Calculated properties

When Zr2Pt2GaSb [I-42d, #122] (ε = +2.4% along [110], all other strain components zero) is calculated with DFT-r2SCAN, the lowest zone-centre optic mode frequency (negative when imaginary) is 94.01 cm-1.

We ran SevenNet-l3i5 (machine-learned potential) on Y2ScInO [P4/mmm, #123] and found that its arithmetic mean of the Voigt and Reuss shear moduli is 35.83 GPa, its VRH Young's modulus is 96.01 GPa, its single-crystal elastic constant C11 is 136.0 GPa, its single-crystal elastic constant C12 is 62.52 GPa, its single-crystal elastic constant C13 is 88.96 GPa and its single-crystal elastic constant C33 is 161.4 GPa.

We ran DFT-PBEsol on rocksalt LaO [Fm-3m, #225] (-1.5% biaxial strain parallel to (001)) and found that its phonon-limited in-plane resistivity ρab at 300 K is 13.85 uOhm cm, its ρc (phonon-limited, 300 K) is 14.61 uOhm cm, its electron-phonon coupling parameter is 0.553 and its electronic mean free path ℓ at 300 K is 6.427 nm. In the lab, unstrained LaO (Fm-3m) shows an electron–phonon coupling constant of 0.68 (polycrystal, by McMillan's formula, McMillan equation). In the lab, unstrained LaO (NaCl type, Fm-3m) shows a resistivity of 270 μΩ cm (300 K).

When SrCd2PtPb [I4mm, #107] is calculated with DFT-r2SCAN, the DOS within ~0.2 eV of EF is 0.525 states/eV per atom.

We ran DFT-PBEsol on Mg2CdZnSe4 [Cm, #8] (-1.6% biaxial strain parallel to (001)) and found that its calculated Eg (direct) is 1.500 eV.

When NaBeBi [P63/mmc, #194] is calculated with DFT (LDA), the CBM effective mass is 0.38 mₑ.

When ZrAg5 [Cmmm, #65] (fixed ZrPd5 cell) is calculated with DFT-PBEsol, the DOS within ~0.2 eV of EF is 0.677 states/eV per atom.

We ran DFT-r2SCAN on CuAgSb [P4/nmm, #129] and found that its formation energy is 0.12 eV/atom.

We ran SevenNet-l3i5 (machine-learned potential) on Ti4Cu [I4/mmm, #139] and found that its formation energy is -0.06 eV/atom.

We ran WC on Ni3In [P63/mmc, #194] (ε = -2.4% along [1-100], all other strain components zero) and found that its net magnetic moment μ is 0.12 μ_B/atom.

We ran DFT (LDA) on FePt [Fddd, #70] and found that its net magnetic moment μ is 1.60 μ_B/atom. Measurements on FePt (P4/mmm) find a saturation moment per atom of 1.7 μB (magnetization).

When In3GaTe6 [R3, #146] is calculated with DFT-r2SCAN (remark: without LO-TO splitting), the highest optical phonon frequency at Γ is 154 cm-1.

We ran rev-vdW-DF2 on PdSbSe [Pmn21, #31] (remark: doubtful: it includes the strain energy of another functional's geometry) and found that its formation energy is -0.39 eV/atom.

We ran DFT-r2SCAN on ScIn2N3 [Immm, #71] and found that its lattice parameter a is 3.269 Å, its cell parameter along the b axis is 4.651 Å, its unit cell dimension c is 9.711 Å, its ρ is 7.122 g/cm^3 and its mean distance to the closest neighbouring atom is 2.285 Å.

We ran MVS on Li2InAlS2Se2 [C2, #5] (remark: doubtful) and found that its hole effective mass (harmonic mean over directions) is 0.698 mₑ.

When Rb3K3Hg3Te2Se [Imm2] (at 1 GPa) is calculated with DFT-r2SCAN, the volume is 34.4 Å^3/atom.

We ran DFT-HSE06 on Ti3Cu2Al3 [P3m1, #156] and found that its calculated energy band gap is 0.00 eV.

When Ir3PtGe4 [P4/mmm, #123] is calculated with DFT-r2SCAN, the DOS within ~0.2 eV of EF is 0.615 states/eV per atom.

When LiSr2CuSb2 [P-6m2] is calculated with PET-MAD-S 1.6 (machine-learned potential), the single-crystal elastic constant C44 is 30.18 GPa, the Hill-averaged Poisson ratio is 0.195, the aggregate compressional wave velocity VP is 4.050 km/s, the polycrystalline transverse sound velocity is 2.493 km/s and the ΘD (elastic) is 273.1 K.

When CdMnCr4Se8 [F-43m, #216] is calculated with DFT-r2SCAN, the ρ is 5.405 g/cm^3, the mean distance to the closest neighbouring atom is 2.540 Å, the lattice parameter a is 10.74 Å and the ⟨d⟩ from the Cd site to its 4 NNs is 2.594 Å.

We ran PET-OMat-S (machine-learned potential) on CoNi4Al5 [P4/mmm, #123] and found that its lowest zone-centre optic mode frequency (negative when imaginary) is 97.79 cm-1.

When MgSnS2 [P3m1] is calculated with DFT-PBEsol, the ΘD (elastic) is 250.2 K.

We ran DFT-HSE06 on Ga2AlPSb2 [P3m1, #156] (+2% biaxial strain parallel to (10-10)) and found that its volume is 26.9 Å^3/atom.

We ran WC on SrInZn2Ga [Imm2] and found that its DOS within ~0.2 eV of EF is 0.348 states/eV per atom.